Simulation summary

Q: What does HSE06 hybrid DFT give for Ca1 Ge1 Mg1 in P4/nmm, #129?
A: The calculated band gap is 0.48 eV.

Task: estimate the HSE06 hybrid DFT result for Cu2 Hg1 O4 in I4_1/amd, #141.
Answer: calculated band gap 2.11 eV

Q: What does HSE12s give for C1 La1 S1 Sc1 in R3m, #160 (on the lattice of YScCS)?
A: The calculated band gap is 0.51 eV.

Q: What does optB88-vdW give for Mg4Rh3Cu in R-3m?
A: The calculated band gap is 0.00 eV.

Q: What does HSE06+D3(BJ) give for Mo1 Te6 V2 in C2/m, #12?
A: The calculated band gap is 0.00 eV.

Task: estimate the WC result for Sn1 Ti2 in Cmmm, #65.
Answer: calculated band gap 0.00 eV

Q: What does HSE06 hybrid DFT give for Ir1 Li1 Se2 in R-3m, #166 (+3% biaxial strain in the (11-20) plane)?
A: The calculated band gap is 1.67 eV.

Q: What does HSE06 hybrid DFT give for orthorhombic LaGaO3 (+1.2% shear strain between [100] and [010])?
A: The calculated band gap is 5.49 eV.
Experimentally, unstrained LaGaO3 (Pnma) has a band gap of 4.4 eV.

Task: estimate the DFT-LDA result for ordered KLiSe0.5Te0.5 in P4mm, #99 (+2.4% uniaxial strain along [110], other dimensions held).
Answer: calculated band gap 2.37 eV

Q: What does DFT (PBEsol) give for Cd1 Se3 Zn2 in Imm2, #44?
A: The calculated band gap is 0.87 eV.

Task: estimate the DD-RSH-CAM result for B1 ZnO (+1.5% biaxial strain in the (110) plane).
Answer: calculated band gap 3.50 eV
In the lab, unstrained ZnO (P63mc) shows a band gap of 3.4 eV.

Q: What does DFT (PBEsol) give for Al1 Cu1 Ru2 in Pmmm, #47 (on the lattice of Pt2CuAl)?
A: The calculated band gap is 0.00 eV.